Simulation summary

With DFT-LDA, we obtain for CsAu in Pm-3m, cubic (ε_[111] = -1.5%, uniaxial) (remark: doubtful) a relative permittivity ε_r (electronic contribution, averaged over directions) of 7.262 and a mean long-wavelength refractive index of 2.695.
With GGA-PBEsol, we obtain for a sheet of VCrCl6 (+1% uniaxial strain in its plane, at right angles to a shortest lattice vector, other dimensions held) (remark: doubtful: the cells may differ in a second way, such as a distortion that only some of them made, so their differences needn't come from the stated change) an avg. NN distance r_NN of 2.328 angstrom, a geometric thickness (center to center of the outermost atoms) of 2.689 angstrom, a min. Cl–1NN distance of 2.321 angstrom and a maximum distance from Cl to its first-shell neighbors of 2.388 angstrom.
Experiment gives SrCd (Pm-3m) a = 4.011 Å (CsCl type). Calculations on SrCd in Pm-3m with r²SCAN yield a ρ of 5.033 g/cc, an avg. NN distance r_NN of 3.500 angstrom, a length of lattice vector a of 4.041 angstrom and an average nearest-neighbor distance at the 8-coordinate Cd site of 3.500 angstrom.
Calculations on a 2D sheet of VTe2 (using the MoTe2 cell parameters) with RPBE yield a largest atomic spin magnetic moment of 1.023 μB.
Measurements on MoP (P-6m2) at ambient pressure find a highest zone-centre phonon of 409 cm⁻¹ (single crystal, Raman at room temperature). Calculations on hexagonal MoP (at p = 10 GPa) with PET-MAD-S 1.6 (machine-learned potential) (remark: without LO-TO splitting) yield a highest Γ-point phonon frequency of 392 cm⁻¹.
With PET-OMAD-S (machine-learned potential), we obtain for Cs4WTeO6 in P3, trigonal (shear strain of +4.5% between the [1-100] and [11-20] directions) an E(ε) − E(0) of 0.574 meV/atom and a shearing stress of 0.202 GPa.
As measured, Al0.5In0.5N (alloy, wurtzite, P63mc) has an optical gap of 2.56 eV (film, sputtered on sapphire, degenerate n-type 10^20-10^21 cm-3, Burstein-Moss shifted). With mBJ, we obtain for InAlN2 in R3m, rhombohedral (at p = 1.5 GPa) a calculated E_g of 1.8 eV.
Calculations on GaAlP2 in P-4m2, tetragonal (+1.5% [100] uniaxial strain, lateral dimensions fixed) with rSCAN yield an E(ε) − E(0) of 2.463 meV/atom and a uniaxial stress (tension positive) of 2.548 GPa.